cubic indium arsenide (space group F-43m); r2SCAN+rVV10; G (polycrystalline average) 28.6 GPa; E_iso 74.0 GPa; Poisson coefficient ν in the isotropic approximation 0.295; elastic stiffness constant C11 84.5 GPa; elastic stiffness constant C12 47.8 GPa; elastic stiffness constant C13 47.8 GPa [expt.: shear modulus 31.4 GPa (zincblende, isotropic polycrystal average), Young's modulus 74 GPa, Poisson's ratio 0.3, C11 83.29 GPa (zincblende, 298 K, n-type, ultrasound), C12 45 GPa]
rock-salt rubidium chloride; PET-OMat, harmonic, on a structure that the potential relaxed and DFT didn't (remark: without LO-TO splitting); highest phonon wavenumber at q = 0 (without LO–TO splitting) 101 cm-1 [expt.: RbCl (Fm-3m): highest zone-centre phonon 118 cm⁻¹ (film, far-infrared transmission)]